Computed values

Crystal  Symmetry  System  Functional  Remark  Result  experiment
Cd₃Zn₂Al  Cmmm  -  SG4  -  formation energy 0.13 eV atom⁻¹  -
Ti2S  P63/mmc  -  mBEEF  -  atomic volume 15.9 Å³ per atom  Ti2S (Pnnm): volume = 14.72 Å³/atom (diffraction)
CsInW₂O₈  P3̄m1  -  r2SCAN  -  atomic volume 20.4 Å³ per atom  -
antiperovskite Sr3SnO  Pm-3m  +0.8% uniaxial strain along [001]  PBEsol+D3  -  ΔE vs. the undeformed cell 0.501 meV/atom; uniaxial stress σ (positive in tension) 0.767 GPa  -
ScZr₃C  Pm3̄m  using the ScZr₃O cell parameters  r2SCAN  doubtful  density of states within about 0.2 eV of the Fermi energy 0.947 states/eV per atom  -
Zr₂TiSe₄Te₂  C2/m  -  rVV10  -  lowest ω_opt(Γ) (< 0 if imaginary) 53.68 cm⁻¹  -
Ga₆AlAsSb₆  Imm2  [100] axis strained uniaxially by -1%  HISS+SOC  -  computed minimum direct band gap 1.178 eV; ΔE vs. the undeformed cell 0.914 meV/atom; uniaxial stress σ (positive in tension) -1.072 GPa  -
HOF  P2₁2₁2₁  -  optB88-vdW  -  atomic volume 8.7 Å³ per atom  -
Ag2Ga2S3Te  C2  +1.5% biaxial strain in the (010) plane, other dimensions held  HSE06  -  computed bandgap 1.83 eV  -
MgCN2  R-3m  +2% biaxial strain in the (11-20) plane  PET-MAD-S 1.6 (machine-learned potential)  -  atomic volume 11.2 Å³ per atom  -
CsKTe  P4₂/mmc  -  MACE-MPA-0 (machine-learned potential)  -  modulus of rigidity (Hill average) 2.62 GPa; Hill Young's modulus E_H 7.33 GPa; single-crystal elastic constant C11 16.53 GPa; single-crystal elastic constant C12 10.76 GPa; single-crystal elastic constant C13 8.16 GPa; single-crystal elastic constant C33 19.71 GPa  -
Li₃SbSe₄  I4̄2m  -  HSE06  -  atomic volume 25.3 Å³ per atom  -
NiPdZn₂As₂  P4̄m2  -  HSE12s  -  atomic volume 16.1 Å³ per atom  -
TaSi₅C₄Ge₂  P3m1  -  SCAN  -  density of states within about 0.4 eV of the Fermi energy 0.261 states/eV per atom  -
Al₃NPAs  Imm2  pressurized to 7.5 GPa  BLYP  -  computed bandgap 0.71 eV  -
GaBNAs  P6̄m2  (0001) plane strained biaxially by -0.5%  GW (G₀W₀@r2SCAN)  -  computed minimum direct band gap 0.592 eV  -